r2SCAN+rVV10 gives the (100) AlCsTe<sub>2</sub> surface in I4/mcm a surface formation energy of 0.29 J/m².
PET-MAD, on structures that it relaxed and DFT didn't gives the (10-11) Mo<sub>3</sub>V<sub>3</sub>Ge<sub>2</sub> surface in R32 (remark: on (10−11), O next to V, H to Mo and V) an E<sub>ads</sub>(dissociated H<sub>2</sub>O, adjacent fragments, MLIP//MLIP) of -2.18 eV.
GGA-PBEsol gives the (001) surface of Zr4TaAl3 in I4/mcm an electron work function of 3.95 eV.
r2SCAN meta-GGA predicts that Zn<sub>7</sub>PtO<sub>16</sub> in R-3 has a calculated band gap of 1.47 eV.
r2SCAN meta-GGA predicts that Ga<sub>15</sub>CuSi<sub>16</sub>O<sub>48</sub> in P31m has a heat of formation of -2.41 eV per atom.
GW (G0W0@HSE06) predicts that AgTaP2O6(P2O7) in P212121 (start: HSE06) has a calculated band gap of 5.41 eV.
r2SCAN meta-GGA gives AlIn<sub>2</sub>Sb<sub>3</sub> in I-4m2 an incompressibility of 48 GPa.
r2SCAN+U gives rhombohedral lanthanum ferrite a heat of formation of -2.84 eV per atom. Experimentally, LaFeO3 (Pnma) has a formation enthalpy of -1374 kJ/mol (298 K).